Calculated properties

We ran r²SCAN on AgIn8 (I4/mmm) and found that its volume is 24.9 Å³ per atom.
When ScBC (Cmcm) is calculated with r²SCAN+rVV10, the volume is 10.7 Å³ per atom.
When Ag₈Ga₇TiO₁₆ (R-3m, no. 166) is calculated with HSE, the volume is 12.2 Å³ per atom.
Experiment gives BaY2ZnO5 (Pnma) a volume of 13.81 Å³/atom (diffraction). We ran r²SCAN+rVV10 on BaY₂ZnO₅ (Pnma, no. 62) and found that its volume is 13.7 Å³ per atom.
Experiment gives BaAg (Pnma) a volume of 35.86 Å³/atom (diffraction). When BaAg (Pnma, no. 62) is calculated with r²SCAN, the volume is 36.2 Å³ per atom.
When Cs₂V₅O₁₃ (I4mm, no. 107) is calculated with r²SCAN+U+rVV10, the volume is 17.0 Å³ per atom.
When Pd₅SbSe (P4/mmm, no. 123) is calculated with r²SCAN, the volume is 16.9 Å³ per atom.
We ran r²SCANh on Pb₂₄Ti₇SiO₄₀ (P1, no. 1) and found that its volume is 17.8 Å³ per atom.
We ran r²SCAN+rVV10 on Hg2Cd3TeSe4 (Imm2) and found that its volume is 29.8 Å³ per atom.
When W₈Mo (I4/mmm, no. 139) is calculated with r²SCAN, the volume is 15.8 Å³ per atom.
When Bi₂OF₄ (C2/c, no. 15) is calculated with r²SCAN+rVV10, the volume is 13.7 Å³ per atom.
In the lab, Ba2ZnO3 (C2/c) shows a volume of 17.36 Å³/atom (diffraction). We ran r²SCAN on Ba₂ZnO₃ (C2/c, no. 15) and found that its volume is 17.4 Å³ per atom.